First-principles data

We ran HSE on magnesium cyanamide (MgCN2) (R-3m) (+2.25% biaxial strain parallel to (0001)) and found that its average volume per atom is 11.3 A^3/atom.

We ran SG4 on Ti2Mo2CN (Imm2) and found that its average volume per atom is 12.2 A^3/atom.

We ran vdW-DF3-opt2 on Nb4Pd (Fmmm) and found that its average volume per atom is 17.1 A^3/atom.

When wolframite-type nickel molybdate (P2/c) (ε_[100] = -2.4%, uniaxial) is calculated with PET-OMat-S (machine-learned potential) (remark: not the ground state), the average volume per atom is 10.8 A^3/atom.

When Nb3WB4 (Cm) is calculated with PET-OMat-S (machine-learned potential), the average volume per atom is 11.3 A^3/atom.

When In2SnS (I-42d) (+1.5% biaxial strain parallel to (001)) is calculated with LDA, the average volume per atom is 29.9 A^3/atom.

When ZrAuGe2 (P4/nmm) is calculated with HSE, the average volume per atom is 18.0 A^3/atom.

When GaAl2NP2 (P3m1) (-1% biaxial strain parallel to (0001)) is calculated with r²SCAN, the average volume per atom is 16.7 A^3/atom.

We ran GGA-PBEsol on moissanite-6H (silicon carbide) (+3% biaxial strain parallel to (11-20)) and found that its average volume per atom is 10.9 A^3/atom. When unstrained SiC (6-layer polytype, P63mc) is measured, the volume is 10.36 Å³/atom (diffraction).

We ran r²SCAN on In6WO12 (R-3) (-2.4% uniaxial strain along [0001]) and found that its average volume per atom is 12.2 A^3/atom. In experiments on unstrained In6WO12 (R-3), the volume is 12.19 Å³/atom (diffraction).

We ran MACE-MPA-0 (machine-learned potential) on Fe3CoB2 (Fmm2) and found that its average volume per atom is 8.9 A^3/atom.

When Hf2GaP (P63/mmc) is calculated with HSE, the average volume per atom is 19.0 A^3/atom.

When Fr2K2OCl2 (I4/mmm) is calculated with r²SCAN, the average volume per atom is 34.3 A^3/atom.

When IrCu7 (P4/mmm) is calculated with PET-OMAD-S (machine-learned potential), the average volume per atom is 11.7 A^3/atom.

When wurtzite CdSe (P63mc) (-1% biaxial strain in the (11-20) plane) is calculated with r²SCAN, the average volume per atom is 28.7 A^3/atom. As measured, unstrained CdSe (P63mc) has a volume of 28.05 Å³/atom (diffraction).

We ran LDA on Zn2SSe (P-4m2) (+1.6% biaxial strain parallel to (001)) and found that its average volume per atom is 20.2 A^3/atom.

We ran GGA-PBEsol on SrLaAg2Ge2 (P-3m1) (remark: doubtful: it relaxed to a cell whose proportions differ from the given one's by over 8%) and found that its average volume per atom is 23.8 A^3/atom.

We ran GGA-PBEsol on ScPtP (F-43m) and found that its average volume per atom is 17.6 A^3/atom.

When LuAlCl6 (C2) is calculated with MACE-MPA-0+D3(BJ) (machine-learned potential), the average volume per atom is 25.5 A^3/atom.

We ran r2SCAN-L on WRu2Ni (P4/mmm) and found that its average volume per atom is 13.5 A^3/atom.

When ReTiMoS6 (P3m1) is calculated with rVV10, the average volume per atom is 18.6 A^3/atom.

We ran r2SCAN+rVV10 on Mn3Sn (Fm-3m) (remark: not the ground state) and found that its average volume per atom is 16.0 A^3/atom. Experiment gives Mn3Sn (P63/mmc) a volume of 15.77 Å³/atom (diffraction).

We ran r2SCAN+D3(BJ)-ATM on hexagonal Pd2Ge and found that its average volume per atom is 14.9 A^3/atom.

We ran r²SCAN on aluminum sulfide (Al2S3) (Cc) and found that its average volume per atom is 21.9 A^3/atom.

When VRh3 (R-3m) is calculated with optPBE-vdW, the average volume per atom is 13.8 A^3/atom. When VRh3 (Pm-3m) is measured, the volume is 13.66 Å³/atom (diffraction).

We ran r2SCAN+rVV10 on K2ScInCl6 (R-3) and found that its average volume per atom is 29.7 A^3/atom.

When NbZn2 (I4/mmm) is calculated with r2SCAN+rVV10, the average volume per atom is 15.0 A^3/atom. In experiments on NbZn2 (P63/mmc), the volume is 15.02 Å³/atom (diffraction).

When La4N2S3 (C2/c) is calculated with GGA-PBEsol, the average volume per atom is 22.8 A^3/atom.

We ran HSE on SnSiGe2 (Pmm2) and found that its average volume per atom is 24.9 A^3/atom.

When YAgS2 (P212121) is calculated with r2SCAN+D3(BJ)-ATM+SOC, the average volume per atom is 21.9 A^3/atom.

We ran revTPSS on NiCo2SiGe (P-6m2) and found that its average volume per atom is 11.9 A^3/atom.

We ran r²SCAN on Cu2PbGe3As6 (P1) and found that its average volume per atom is 23.2 A^3/atom.